First-principles data

a calculation of Eu²⁺'s light (r²SCAN+U ΔSCF and a learned potential's force constants) run on NaBaH3 (Pm-3m, no. 221) finished: width of Eu²⁺'s emission band at 300 K = 533 meV
r²SCAN+U ΔSCF (by force constants at a structure that a learned potential relaxed and DFT didn't) run on NaLi3I4 (Pm-3m) finished: width of Eu²⁺'s emission band at 300 K = 117 meV
r²SCAN+U ΔSCF (by force constants at a structure that a learned potential relaxed and DFT didn't) run on NaLiSe (P63/mmc) finished: width of Eu²⁺'s emission band at 300 K = 195 meV
a calculation of Eu²⁺'s light (r²SCAN+U ΔSCF and a learned potential's force constants) run on BaCaSiSeS3 (Pnma, no. 62) finished: width of Eu²⁺'s emission band at 300 K = 252 meV